* TaTiN₂ (P-6m2, no. 187): GGA-PBEsol ρ 10.55 g/cc, mean NN distance 2.168 Å, a-axis lattice constant 2.903 Å, c-axis lattice parameter 5.537 Å, average of the 6 shortest interatomic distances from the Ti site 2.162 Å
* BaTiO₂Te (I4mm, no. 107): GGA-PBEsol ρ 6.170 g/cc, mean NN distance 2.338 Å, a-axis lattice constant 3.695 Å, c-axis lattice parameter 13.59 Å, average of the 4 shortest interatomic distances from the Ba site 2.545 Å
* GaAlSe3 (Cm): GGA-PBEsol ρ 5.011 g/cc, mean NN distance 2.440 Å, a-axis lattice constant 16.23 Å, lattice constant b 3.794 Å, c-axis lattice parameter 7.362 Å, β (conventional cell) 102.7 degrees
* SiSb (P6/mmm, no. 191): r²SCAN ρ 5.501 g/cc, mean NN distance 2.796 Å, a-axis lattice constant 3.056 Å, c-axis lattice parameter 5.591 Å, average of the 8 shortest interatomic distances from the Si site 2.991 Å
* HfSeTe (P2₁/m, no. 11): PBE+D3(BJ) ρ 7.890 g/cc, mean NN distance 2.730 Å
* alpha-PbO2-type MgH₂, initial structure: Pbcn: GGA-PBEsol ρ 1.486 g/cc, mean NN distance 1.902 Å, a-axis lattice constant 4.469 Å, lattice constant b 5.386 Å, c-axis lattice parameter 4.889 Å, minimum distance from Mg to any other atom 1.902 Å; vs experimental value: a = 4.521, b = 5.438, c = 4.934 Å (295 K, powder diffraction, on the paper's own axes); MgH2 (P42/mnm): density = 1.45 g/cm³
* Sc₃YIn₂Ga₃As₉ (P31m, no. 157): GGA-PBEsol ρ 5.946 g/cc, mean NN distance 2.697 Å, a-axis lattice constant 6.667 Å, c-axis lattice parameter 9.698 Å, average of the 6 shortest interatomic distances from the As site 2.751 Å
* CsCl (F-43m, no. 216): GGA-PBEsol ρ 2.498 g/cc, mean NN distance 3.313 Å, a-axis lattice constant 7.650 Å, minimum distance from Cs to any other atom 3.313 Å; vs experimental value: CsCl (CsCl structure, Pm-3m): density = 3.988 g/cm³ (298 K, X-ray density, X-ray diffraction)